* rhombohedral BaTiO3 in R3m, -2.4% uniaxial strain along [1-100]: r2SCAN energy relative to the unstrained cell 5.511 meV/atom, uniaxial stress, positive in tension -6.075 GPa
* tetragonal AlBAs2 in P-4m2, no. 115, (001) plane strained biaxially by -0.5%: HSE06 computed smallest direct gap 1.474 eV
* KZnSH in R-3m: optB88-vdW volume 19.7 Å³ per atom
* hexagonal KIF2 in P63/mmc, no. 194, (10-10) plane strained biaxially by -3%: WC volume 24.9 Å³ per atom
* Y6SnSiC2 in Fm-3m: WC volume 22.0 Å³ per atom
* monoclinic WSrCa2O6 in C2/m, no. 12: r2SCAN volume 14.0 Å³ per atom
* TiPt2S3Se3 in Cm: HSE06+D3(BJ) computed band gap 0.87 eV
* tetragonal NbTiHfC3 in I4mm, no. 107: LDA density of states within about 0.2 eV of the Fermi level 0.269 states/eV per atom
* tetragonal AuSiP2 in P-4m2, no. 115: LDA volume 19.0 Å³ per atom
* Ti2SiC in P4/mmm, +1% uniaxial strain along [100], other dimensions held: HSE06 lowest optical phonon at the zone centre (negative if imaginary) -95.58 cm⁻¹
* rhombohedral Mg2Hf3 in R-3m, no. 166: r2SCAN volume 21.5 Å³ per atom
* Co4AgRuAl4 in P2/m: SevenNet-0 (machine-learned potential) shear modulus (Hill average) 35.71 GPa, Young's modulus (Hill average) 99.72 GPa, highest zone-centre vibration of the computed cell 371.7 cm⁻¹, energy of mixing from Co2AgAl2 and Co2RuAl2 in the R-3m structure 10.67 meV/atom, Poisson's ratio (Hill average) 0.396, longitudinal speed of sound in a polycrystal 5.555 km/s
* trigonal TiSi3C4 in P3m1, no. 156, ε_[1-100] = +1.6%, uniaxial: GFN1-xTB (tight binding) computed smallest direct gap 0.918 eV
* ilmenite-type zinc metastannate: PBEsol lowest optical phonon at the zone centre (negative if imaginary) 115.2 cm⁻¹, mean lattice thermal conductivity at 300 K 6.802 W/(m K), lattice thermal conductivity across the c axis at 300 K 7.208 W/(m K), lattice thermal conductivity along the c axis at 300 K 5.990 W/(m K), mean lattice thermal conductivity at 300 K with a single isotope of each element 6.879 W/(m K)
* rock salt aluminum nitride: r2SCAN lattice constant a 4.034 Å, density 4.149 g/cm³, mean distance to the nearest neighbour 2.017 Å, mean distance from Al to its 6 nearest neighbours 2.017 Å; vs lab value: a = 4.045 Å (rock-salt (B1), X-ray powder diffraction); AlN (hexagonal, P63mc): density 3.26 g/cm³ (theoretical)
* tetragonal InAuHf in P4/nmm, no. 129: PET-MAD-S 1.6 (machine-learned potential) lowest optical phonon at the zone centre (negative if imaginary) 42.58 cm⁻¹
* hexagonal Ga2NiZr6 in P-62m, no. 189, under 4 GPa pressure: optB88-vdW volume 19.2 Å³ per atom
* cubic Ag5Sr in F-43m, no. 216, under 1 GPa pressure: OFR2 volume 20.0 Å³ per atom; vs lab value: Ag5Sr (P6/mmm) at ambient pressure: volume 21.47 Å³/atom (diffraction)
* Ir4As4TeSe3 in R3: r2SCAN volume 18.3 Å³ per atom
* LuCoH6 in R-3m, +1.5% biaxial strain in the (0001) plane: r2SCAN energy relative to the unstrained cell 2.158 meV/atom, mean in-plane stress, positive in tension 3.228 GPa
* hexagonal WTaS4 in P-6m2, no. 187: r²SCAN+D3(BJ) (remark: without LO-TO splitting) highest zone-center phonon 425 cm⁻¹
* LuLiSSe in R-3m: r2SCAN static dielectric constant 14.5
* trigonal Mo2WO8 in P-3m1, no. 164, (0001) plane strained biaxially by -1.5%: HSE06 computed band gap 0.00 eV
* rhombohedral ZnRuSrH6 in R3m, no. 160, lattice fixed to that of SrRuCdH6: PBE0 lowest optical phonon at the zone centre (negative if imaginary) -62.90 cm⁻¹
* 1T-platinum diselenide in P-3m1, no. 164: HLE17 density of states within about 0.2 eV of the Fermi level 0.174 states/eV per atom, mean Fermi velocity 3.258 10⁵ m/s
* orthorhombic InTlS in Cmcm, no. 63, (001) plane strained biaxially by -2.4%: MVS density of states within about 0.2 eV of the Fermi level 0.141 states/eV per atom
* orthorhombic K3H2F in Immm, no. 71: r²SCAN+D3(BJ) computed smallest direct gap 4.511 eV
* AgC2N3 in Cmcm: rVV10 (remark: doubtful: it relaxed to a cell whose proportions differ from the given one's by over 8%) volume 14.1 Å³ per atom; vs lab value: AgC2N3 (Pnma): volume 14.53 Å³/atom (diffraction)
* YNi2Al in P4/mmm: PET-OMat-S (machine-learned potential) formation energy -0.42 eV per atom
* monoclinic Ni4TeS3 in Pm, no. 6: r²SCAN+rVV10 density 5.579 g/cm³, mean distance to the nearest neighbour 2.200 Å, lattice constant a 6.260 Å, lattice constant b 3.628 Å, lattice constant c 6.381 Å, β of the conventional cell 109.6 °
* tetragonal AuCuLu10 in I4/mmm, no. 139, ε_[001] = +2.4%, uniaxial: PBEsol density of states within about 0.4 eV of the Fermi level 1.244 states/eV per atom, energy relative to the unstrained cell 2.644 meV/atom, uniaxial stress, positive in tension 1.485 GPa
* rhombohedral GaB3N3As in R3m, no. 160: LDA (remark: doubtful: it includes the strain energy of another functional's geometry) formation energy -0.48 eV per atom